1. VNiSi (P-62m), Sb substituting for Si (next to 6 Ni and 3 V), 16.7% Sb: DFT-PBE (remark: not the ground state) lattice constant a 6.001 Å, lattice constant c 3.722 Å, mean distance from the doped site to its 9 nearest neighbours 2.564 Å, change in volume per atom 4.820 %
2. SnGe3Si8 (No. 156), antimony substituting for silicon (site 5 of 8), 1/24 substitution: DFT-PBEsol lattice constant a 3.957 Å, lattice constant c 19.60 Å, mean distance from the doped site to its 4 nearest neighbours 2.623 Å, change in volume per atom 1.846 %
3. CuGaI4 (No. 12), silicon substituting for gallium, x_Si = 25%: PBE+D3(BJ) lattice constant a 13.54 Å, lattice constant b 3.929 Å, mean distance from the doped site to its 6 nearest neighbours 2.880 Å, change in volume per atom 0.727 %
4. ordered ZnS0.5Se0.5 (No. 115): DFT-PBE lattice constant a 3.947 Å, lattice constant c 5.583 Å, density 4.617 g/cm³, mean distance to the nearest neighbour 2.397 Å, mean distance from Zn to its 4 nearest neighbours 2.418 Å
5. TiNbN2 (I41/amd): DFT-PBEsol lattice constant a 4.300 Å, lattice constant c 8.594 Å, density 7.056 g/cm³, mean distance to the nearest neighbour 2.117 Å, shortest distance between two atoms 2.106 Å
6. CaZn3O4 (No. 160): DFT-r2SCAN lattice constant a 3.324 Å, lattice constant c 32.77 Å
7. ScPdSb, thin film exposing the (110) face, ~9 Å thick, indexed on the ordered crystal's axes: DFT-PBEsol lattice constant a 4.446 Å, lattice constant b 6.288 Å, mean distance to the nearest neighbour 2.647 Å, height between the outermost atoms 6.951 Å
8. Be3CdO4 (Pm): DFT-PBEsol lattice constant a 4.562 Å, lattice constant b 2.819 Å, lattice constant c 5.893 Å
9. Cd2Zn3S5 (R3m): DFT-PBE lattice constant a 3.973 Å, lattice constant c 49.28 Å, density 4.298 g/cm³, mean distance to the nearest neighbour 2.408 Å, shortest distance between two atoms 2.346 Å
10. AuNiO2 (P-4m2), Cl substituting for O (next to 4 Ni), 25% Cl: DFT-PBEsol lattice constant a 3.136 Å, lattice constant c 11.23 Å, mean distance from the doped site to its 4 nearest neighbours 2.252 Å, change in volume per atom 17.05 %
11. CaF2-type nickel disilicide: DFT-PBEsol lattice constant a 5.399 Å, density 4.848 g/cm³, mean distance to the nearest neighbour 2.338 Å, shortest distance between two atoms 2.338 Å; vs measured: a = 5.406 Å (cubic Fm-3m, diffraction), density = 4.83 g/cm³
12. Sc2GaAlO6 (No. 146): DFT-PBEsol lattice constant a 5.103 Å, lattice constant c 13.74 Å